DFT results

Calculations on Zr2V3Fe9P7 (space group P-6) with DFT (PBE) yield a computed band gap on the k-point mesh, which may exceed the true gap (0 if below 0.1 eV) of 0.00 eV.

With DFT-LDA, we obtain for CuAsPCl (space group P3m1) (remark: doubtful: the gap is so narrow that the bands may be inverted) an electron effective mass of 0.20 m0.

Calculations on BiScO3 (bismuth scandium oxide) (space group R3m) with MACE-MPA-0 (machine-learned potential) yield a ΔE (vs. P4mm phase) of -61.44 meV/atom.

Calculations on Fe2PtNi (space group P2/m) with DFT (PBE) yield an a of 4.471 Å, a unit-cell edge length b of 2.663 Å, a c of 4.528 Å, a density ρ of 11.87 g/cc, an average nearest-neighbour interatomic distance of 2.602 Å and a lattice parameter β (conventional cell) of 108.5 °.

With DFT (r2SCAN), we obtain for SrMnSb2 (space group I-4m2) (under 8 GPa) a density ρ of 6.521 g/cc, an average nearest-neighbour interatomic distance of 2.914 Å and a mean bond length between the Sr site and its 12 nearest neighbours of 3.389 Å.

With PET-OMAD-S (machine-learned potential), we obtain for Cd5SSe2Te2 (space group R3m) (remark: without LO-TO splitting) an ω_max(Γ) of 270 cm-1.

Calculations on ScNbO4 (scandium orthoniobate) (space group P21) with DFT (PBEsol) (remark: doubtful) yield an electron effective mass of 2.32 m0.

With DFT (PBE), we obtain for MnFeCoNi5 (space group Pmm2) (biaxially strained by +1% in the (001) plane) a net magnetic moment μ of 1.34 μB/atom.

Calculations on a 2D sheet of CuFeCl4 (in-plane strain: -0.5%, biaxial) with DFT (PBE) yield an electron work function of 6.32 eV.

With DFT (PBEsol), we obtain for ZrHfMo4N6 (space group P-3m1) (uniaxial strain ∥ [0001]: -3%, transverse dimensions constant) a computed band-gap energy of 0.00 eV.

Calculations on V10Ge3Si3 (space group P-62m) with DFT (PBEsol) yield a ΔEf of -0.48 eV/atom.

With DFT (PBE), we obtain for MgCd5S3Se3 (space group P3m1) (biaxially strained by -1% in the (0001) plane) a (0001) out-of-plane strain of 0.854 %.

Calculations on SiGe (space group Cm) with PET-OMat-S (machine-learned potential) yield a ΔEf of 0.02 eV/atom.

Calculations on WMo (space group Cmmm) (biaxially strained by -1% in the (100) plane) with DFT (PBE) yield a V/N of 15.8 Å3/atom.

With DFT (PBEsol), we obtain for TiVSi2 (space group Pmm2) (biaxially strained by +1.2% in the (010) plane) a density of states within about 0.4 eV of the Fermi energy of 0.708 states/eV per atom.

Calculations on TiCoIr (space group Imma) (on the lattice of WCoIr) with vdW-DF-cx yield a density of states within about 0.2 eV of the Fermi energy of 1.299 states/eV per atom.

With SevenNet-0 (machine-learned potential), we obtain for rutile hafnium dioxide a V/N of 12.7 Å3/atom. As measured, HfO2 (P21/c) has a volume of 11.53 Å³/atom (diffraction).

Calculations on TaNbCN (space group R3m) (+2% biaxial strain in the (0001) plane, other dimensions held) with MACE-MPA-0 (machine-learned potential) yield an E_strained − E_unstrained of 17.20 meV/atom and a mean in-plane normal stress in the tension-positive convention of 11.58 GPa.

Calculations on Sb3InO4Se2 (space group Amm2) with DFT (PBEsol) yield a ΔEf of -1.03 eV/atom.

Calculations on NaAuCl2 (space group P4/mmm) (on the lattice of NaAgCl2) with TPSS (remark: doubtful) yield a density of states within about 0.2 eV of the Fermi energy of 0.138 states/eV per atom.

With DFT (PBE), we obtain for A15 Ta3Si (ε_[110] = -1.5%, uniaxial) a density of states within about 0.2 eV of the Fermi energy of 1.061 states/eV per atom, an E_strained − E_unstrained of 2.233 meV/atom and a uniaxial stress (tension positive) of -2.946 GPa.

Calculations on Fe2Co3Pt3 (space group P-4m2) (+4.5% shear deformation between [001] and [100]) with EAM (force field) yield an E_strained − E_unstrained of 6.961 meV/atom and a τ of 4.031 GPa.

With PET-OMat-S (machine-learned potential), we obtain for B3AlP2As2 (space group R3m) a K0 of 107 GPa.

Calculations on TaNbTe8 (space group P422) with MACE-MPA-0 (machine-learned potential) yield a lowest optical-branch frequency at the BZ center (negative for an imaginary mode) of 65.00 cm-1.

Calculations on InGa2AlSb4 (space group R3m) with DFT (r2SCAN) (remark: doubtful: the gap is so narrow that the bands may be inverted) yield an electron effective mass of 0.03 m0.

Calculations on RuWCN (space group Pmn21) with DFT-LDA yield a density ρ of 13.02 g/cc, an average nearest-neighbour interatomic distance of 2.038 Å, an a of 2.869 Å, a unit-cell edge length b of 5.672 Å, a c of 4.875 Å and a mean bond length between the Ru site and its 6 nearest neighbours of 2.203 Å.

With PET-MAD-S 1.6 (machine-learned potential), we obtain for Li4AlTaO6 (space group Amm2) (biaxially strained by +1.5% in the (100) plane) an E_strained − E_unstrained of 1.890 meV/atom and a mean in-plane normal stress in the tension-positive convention of 1.877 GPa.

Calculations on InGaPAs (space group R3m) with SevenNet-l3i5 (machine-learned potential) yield a V/N of 25.0 Å3/atom.

Calculations on ZrMoCr4 (space group P-3m1) with DFT (PBE) yield a ΔEf of 0.06 eV/atom.

Calculations on SnGeO4 (space group P2/c) (biaxially strained by +1% in the (001) plane) with DFT (PBE) yield an a of 4.664 Å, a unit-cell edge length b of 5.658 Å, a c of 5.023 Å, a density ρ of 6.402 g/cc, an average nearest-neighbour interatomic distance of 1.935 Å and a min. Ge–1NN distance of 1.895 Å.

With DFT (PBEsol), we obtain for Ge3Si (space group Cm) a V/N of 22.2 Å3/atom.

Calculations on MnNiCl2Br2 (space group C2/m) with rVV10 yield a ΔEf of -0.91 eV/atom.